Simulation summary

formula & space group & case & measured & functional & remark & result \\
\hline
Cu2SiSe2S & Cmc21 & - & - & vdW-DF2 & doubtful: the gap is so narrow that the bands may be crossed or inverted & theoretical lowest direct band-gap energy E_dir 0.317 eV \\
Zn3S2Te & P63mc & - & - & r2SCAN & - & theoretical lowest direct band-gap energy E_dir 0.813 eV \\
MgPb₂S₄Sn & C2/m & - & - & LC-ωPBE & doubtful: the step to a band edge, which was taken from another method's bands, may not hold here & theoretical lowest direct band-gap energy E_dir 4.850 eV \\
chalcopyrite BeGeN₂ & - & - & BeGeN2 (Pmc21): band gap 4.9 eV (powder, diffuse reflectance) & GLLB-SC & - & theoretical lowest direct band-gap energy E_dir 5.372 eV \\
Al₂As₃In₂P & Cmm2 & +3% equibiaxial strain in (001), other strain components zero & - & mBEEF & - & theoretical lowest direct band-gap energy E_dir 1.089 eV \\
Y3ScIn4O12 & Pm & - & - & HSE06 & - & theoretical lowest direct band-gap energy E_dir 4.311 eV \\
Ge₂Pt₂SeTe & P2₁ & -1% strain applied along the [010] axis & - & r2SCAN & - & theoretical lowest direct band-gap energy E_dir 0.884 eV \\
Sn2BiNbO6 & R3 & +1.5% uniaxial strain along [11-20] & - & HSE06 & - & theoretical lowest direct band-gap energy E_dir 3.250 eV; harmonic average of the effective mass of holes over crystal directions 0.585 m0 \\
La₃O₉Sc₂Y & P3m1 & in the La₃YLu₂O₉ lattice & - & r2SCAN & - & theoretical lowest direct band-gap energy E_dir 3.870 eV \\
N₂TlV & Fd3̄m & - & - & r2SCAN & - & theoretical lowest direct band-gap energy E_dir 0.835 eV \\
AuCu₃S₂ & R32 & - & - & HSE06 & - & theoretical lowest direct band-gap energy E_dir 2.022 eV \\
BN & P6̄m2 & +2% strain applied along the [11̄00] axis & BN (hexagonal (h-BN), P63/mmc): smallest direct gap 6.45 eV (film, doped, 300 K, photocurrent excitation spectroscopy) & HLE16 & - & theoretical lowest direct band-gap energy E_dir 5.254 eV \\
BiS₃Sc & R3c & +2% equibiaxial strain in (0001), other strain components zero & - & B3LYP & - & theoretical lowest direct band-gap energy E_dir 2.985 eV \\
As₃B₂Ga & P6₃mc & - & - & HSE06 & - & theoretical lowest direct band-gap energy E_dir 0.928 eV \\
C₁₄H₂₄Si₂ & C2/m & external pressure of 1 GPa & - & PBEsol & - & theoretical lowest direct band-gap energy E_dir 4.557 eV \\
Ga4Al4Se7S & P3m1 & +3% biaxial strain in the (0001) plane & - & HSE06+D3 & - & theoretical lowest direct band-gap energy E_dir 1.314 eV; strain energy 15.73 meV per atom; average in-plane stress (tensile positive) 3.203 GPa \\
cubic BaTiO3 & Pm-3m & - & band gap 3.41 eV (thermal gap from high-temperature equilibrium conductivity (above 600 C), conductivity minimum vs PO2) & HSE06 & - & theoretical lowest direct band-gap energy E_dir 3.326 eV \\
C₆H₄F₈N₂O₆ & P1̄ & external pressure of 0.5 GPa & - & HISS & - & theoretical lowest direct band-gap energy E_dir 7.348 eV \\
F₇PSi & P1̄ & - & - & evGW0@PBEsol & - & theoretical lowest direct band-gap energy E_dir 7.701 eV \\
fergusonite LuNbO₄ & - & +2% strain applied along the [010] axis & - & HSE06 & - & theoretical lowest direct band-gap energy E_dir 5.414 eV; harmonic average of the effective mass of holes over crystal directions 1.691 m0; strain energy 2.898 meV per atom; uniaxial normal stress (compression negative) 3.820 GPa \\
C₈Si₅Zr₃ & P3m1 & in the Ti₃Si₅C₈ lattice & - & HSE06 & - & theoretical lowest direct band-gap energy E_dir 0.710 eV \\
CaMgO₁₀Ti₄ & Amm2 & uniaxial ε_[001] = +1%, ε⊥ = 0 & - & r²SCAN+D3(BJ) & - & theoretical lowest direct band-gap energy E_dir 3.224 eV \\
InSe & C2/m & - & InSe (hexagonal layered): smallest direct gap 1.4 eV & HSE06+D3 & doubtful: the k-points may have missed a band edge, or a crossing of bands & theoretical lowest direct band-gap energy E_dir 2.145 eV \\
Cd4SSe3 & Cmmm & - & - & revPBE0 & - & theoretical lowest direct band-gap energy E_dir 1.216 eV \\